Simulation summary

With r2SCAN, against HSE06's band edges, we obtain for Sb substituting for Se in AlZnAsSe in R3m a donor CTL below the CB minimum of 2.17 eV, an acceptor transition level relative to the valence band maximum of 0.42 eV and a deepest defect level measured from the nearest band edge of 0.42 eV. With PBE0, we obtain for NiCa₇Sr₂₄O₃₂ in R3m a formation enthalpy of -2.75 eV per atom. With r2SCAN+rVV10, we obtain for half-Heusler BiPdLu a mass per unit volume of 11.47 g/cc, an E_hull (compound itself excluded from the hull) of -137 meV/atom, an energy of cohesion of 4.82 eV per atom and an electronic DOS g(E_F) of 0.01 per eV per atom. With r2SCAN+rVV10, we obtain for Cu2CdSnTe2S2 in Fmm2 a compression modulus of 61 GPa. Calculations on YCo2In in Pmma with r2SCAN yield a mass per unit volume of 7.35 g/cc, an E_hull (compound itself excluded from the hull) of 23 meV/atom, an energy of cohesion of 4.29 eV per atom and an electronic DOS g(E_F) of 0.56 per eV per atom. With r2SCAN+D4, we obtain for HoB in R-3m a formation enthalpy of -0.48 eV per atom. With r2SCAN, we obtain for PtNd₂O₄ in Cmce a high-frequency dielectric constant ε_∞ (r2SCAN) of 6.40. Calculations on a Ge-on-Hg antisite defect in HgAg₂GeTeS₃ in Cm with the study of a defect in DD-RSH-CAM (with r2SCAN+rVV10's lattice and size correction) yield a DD-RSH-CAM donor ionization energy of 0.64 eV and a deepest defect level from the nearest band edge (DD-RSH-CAM) of 0.44 eV. With r2SCAN, we obtain for a (11-20) slab of GaNi₃Sc₄ in R-3m a r2SCAN-calculated energy of nondissociative adsorption of NH₃ of -1.03 eV. With r2SCAN+rVV10, we obtain for BiAg₃Te₄ in P2/m a V/N of 28.9 Å3/atom. With r2SCAN+D4, we obtain for the (112) surface of BiOS in I4/mmm a surface formation energy of 0.61 J/m². Calculations on Y₅Si₄ in Pnma with r2SCAN (remark: the magnetic order is undecided) yield a maximum local moment m_max of 0.26 Bohr magnetons, a J_s of 0.13 T, a Fermi-level spin polarization magnitude of 9 % and an energy gain of the FM state over the most stable alternative spin configuration of 2.4 meV per magnetic atom. Calculations on Fe3Ni13 in P-6m2 with r2SCAN yield a G of 102 GPa and an elastic modulus of 264 GPa. Calculations on Ca2WO5 in P21/c with r2SCAN yield a calculated electronic band gap of 3.22 eV. With HSE06, we obtain for Sr7CoTi6Ir2O24 in P1 (remark: the magnetic order is undecided) a maximum local moment m_max of 2.57 Bohr magnetons, a J_s of 0.02 T and an energy gain of the FM state over the most stable alternative spin configuration of -3 meV per magnetic atom. Calculations on ordered Mg₁.₅Zn₀.₅Au in Cmmm with r2SCAN yield a formation enthalpy of -0.45 eV per atom. With r2SCANh, we obtain for ordered In₁.₇₅Al₀.₂₅Si₂O₇ in C2 a calculated electronic band gap of 4.67 eV. Calculations on Ga₃Ta₅ in I4/mcm with PBEsol yield a formation enthalpy of -0.30 eV per atom. As measured, it has a formation enthalpy of -226.4 kJ/mol (powder, direct synthesis calorimetry at 1373 K). Calculations on W₂Zr in Fd-3m with PBEsol yield a formation enthalpy of -0.13 eV per atom. Calculations on a (001) slab of Hf₂LiN₃ in Cmcm with r2SCAN yield a VBM depth below vacuum of 4.73 eV. Calculations on InNa₃S₃ in C2/c with r2SCAN+rVV10 yield a G of 12 GPa and an elastic modulus of 31 GPa. With r2SCAN, we obtain for a (0001) slab of CuGeAsSe in R3m a surface formation energy of 0.37 J/m². Calculations on rock-salt HfC in Fm-3m with r2SCAN+rVV10 yield a mass per unit volume of 12.74 g/cc, an E_hull (compound itself excluded from the hull) of -85 meV/atom, an energy of cohesion of 8.32 eV per atom and an electronic DOS g(E_F) of 0.12 per eV per atom. In the lab, HfC (Fm-3m) shows a density of 12.7 g/cm³ (face-centred cubic, theoretical density) and a cohesive energy of 8.05 eV per atom (cubic, atomization energy from thermochemical data at 298 K). Calculations on Sc3S in Cmcm with r2SCAN yield a V/N of 20.0 Å3/atom. Calculations on Ti₂CaO₅ in Pmmn with r2SCANh yield a total magnetic moment per atom of 0.00 μB per atom. Calculations on Sn₂SiSe₆ in Ibam with G0W0@r2SCAN yield an offset of the lowest direct bandgap above the fundamental bandgap in one-shot GW before excitonic corrections of 0.23 eV. With r2SCAN+rVV10, we obtain for a (111) slab of Ag₂CaTe₂ in Pnma a surface formation energy of 0.47 J/m². With the study of adsorption in BEEF-vdW (on RPBE's structures), we obtain for a (10-11) slab of NiMn₃Zr₂ in R-3m a BEEF-vdW ensemble spread of the H* binding energy of 0.08 eV, a BEEF-vdW ensemble spread of the N* binding energy of 0.29 eV and a BEEF-vdW ensemble uncertainty in the adsorption energy difference between H and N of 0.25 eV. Calculations on a (10-2) slab of MgSrAs₂O₇ in P2₁/c with r2SCAN yield a surface formation energy of 0.82 J/m². With r2SCAN, we obtain for the (100) surface of CoRh2O4 in Fd-3m a surface formation energy of 1.78 J/m². With PBEsol, we obtain for Bi₄Sc₅Te in I4/m a total magnetic moment per atom of 0.00 μB per atom. With HSE06+TS, we obtain for Nb5Se2 in I4/mmm (scheme: MBD-FI, parts: layers) an exfoliation energy from HSE06 with the Tkatchenko–Scheffler correction of 82.5 meV/Å^2.